First-principles data

We ran GGA-PBE on Si$_8$GeCSn$_6$ (Amm2) and found that its volume is 24.1 Å³/atom.
When ordered GaTe$_{0.25}$Se$_{0.75}$ (Cm) is calculated with PET-OMat-S+D3(BJ) (machine-learned potential), the volume is 25.9 Å³/atom.
When β-cesium chloride is calculated with GGA-PBEsol, the volume is 40.8 Å³/atom. Experimentally, CsCl (Fm-3m) has a volume of 43.24 Å³/atom (diffraction).
When GeSiCSn (R3m) is calculated with PET-OMAD-S (machine-learned potential), the volume is 18.3 Å³/atom.
When Ge$_5$C$_3$ (P$\bar{4}$3m) is calculated with optB88-vdW, the volume is 15.2 Å³/atom.
When RuAl$_2$ (I4/mmm) is calculated with MACE-MPA-0+D3(BJ) (machine-learned potential), the volume is 13.4 Å³/atom.
We ran GGA-PBE on Ba4F4I3Cl (I4mm) and found that its volume is 28.3 Å³/atom.
We ran PET-MAD-S 1.6 (machine-learned potential) on HfTaSi (Amm2) and found that its volume is 17.3 Å³/atom.